Calculated properties

At the PBEsol level, SnCd3Se2Te2 (C2/m) (on the lattice of SnGe3Se2Te2) shows a density of states within about 0.2 eV of the Fermi level of 0.135 states/eV per atom. At the WC level, Hf2NbTi2C5 (R3m) shows a density of states within about 0.2 eV of the Fermi level of 0.234 states/eV per atom. At the PBEsol level, rhombohedral Nb3Mo3Al2 (R32, rhombohedral) (under biaxial strain of -1% in the (0001) plane) shows a density of states within about 0.2 eV of the Fermi level of 0.947 states/eV per atom, an energy relative to the unstrained cell of 3.505 meV/atom and a mean in-plane stress, positive in tension of -3.268 GPa. According to LDA, cubic YPb3 (Pm-3m, cubic) has a density of states within about 0.2 eV of the Fermi level of 0.526 states/eV per atom, a shear modulus (Hill average) of 14.11 GPa, a Young's modulus (Hill average) of 39.35 GPa, an elastic constant C11 of 69.79 GPa, an elastic constant C12 of 58.00 GPa and an elastic constant C44 of 24.97 GPa. According to vdW-DF-C09, trigonal GaBNP (P3m1, trigonal) (P = 2 GPa) has a density of states within about 0.2 eV of the Fermi level of 0.159 states/eV per atom and a mean Fermi velocity of 12.06 10⁵ m/s. At the rev-vdW-DF2 level, hexagonal MoSbI (P-6m2, hexagonal) shows a density of states within about 0.2 eV of the Fermi level of 1.083 states/eV per atom. At the PBEsol level, orthorhombic CoNi3 (Cmmm, orthorhombic) (under biaxial strain of -1% in the (001) plane) shows a density of states within about 0.2 eV of the Fermi level of 1.335 states/eV per atom, a mean Fermi velocity of 2.531 10⁵ m/s, a spin polarisation near the Fermi level of -77.46 %, a largest spin moment on one atom of 1.741 μB, an energy relative to the unstrained cell of 3.414 meV/atom and a mean in-plane stress, positive in tension of -4.802 GPa. In the lab, unstrained CoNi3 (alloy, Fm-3m) shows an ordered moment of 1.9 μB (for Co, neutron diffuse scattering). At the PBEsol level, orthorhombic FeCo2Sn3 (Cmmm, orthorhombic) (ε_[100] = +1%, uniaxial) shows a density of states within about 0.2 eV of the Fermi level of 1.061 states/eV per atom, a spin polarisation near the Fermi level of -56.76 %, a largest spin moment on one atom of 1.478 μB, an energy relative to the unstrained cell of 0.947 meV/atom and a uniaxial stress, positive in tension of 1.782 GPa. According to PBEsol, Ta2NbN3 (P-6) has a density of states within about 0.2 eV of the Fermi level of 0.105 states/eV per atom. According to LDA, rhombohedral ScSbSeTe2 (R3m, rhombohedral) (remark: doubtful) has a density of states within about 0.2 eV of the Fermi level of 0.021 states/eV per atom. According to PBE, cubic Sb (Im-3m, cubic) has a density of states within about 0.2 eV of the Fermi level of 0.593 states/eV per atom and a mean Fermi velocity of 14.71 10⁵ m/s. According to PBEsol, CoRuSi2 (P4mm) has a density of states within about 0.2 eV of the Fermi level of 0.614 states/eV per atom and a mean Fermi velocity of 2.717 10⁵ m/s. At the PBEsol level, hexagonal TaB2 (+3.38% [11-20]/[1-100] shear strain) shows a density of states within about 0.2 eV of the Fermi level of 0.341 states/eV per atom and a mean Fermi velocity of 8.517 10⁵ m/s. At the PBE level, tetragonal CaMoSe2Cl (I-4m2, tetragonal) (in the CaMoS2Cl lattice) shows a density of states within about 0.2 eV of the Fermi level of 0.517 states/eV per atom. At the PBE level, monoclinic W3Ge2Si4 (Cm, monoclinic) (P = 8 GPa) shows a density of states within about 0.2 eV of the Fermi level of 0.125 states/eV per atom. At the r2SCAN level, Ru3NiCuAl3 (Amm2) shows a density of states within about 0.2 eV of the Fermi level of 0.889 states/eV per atom.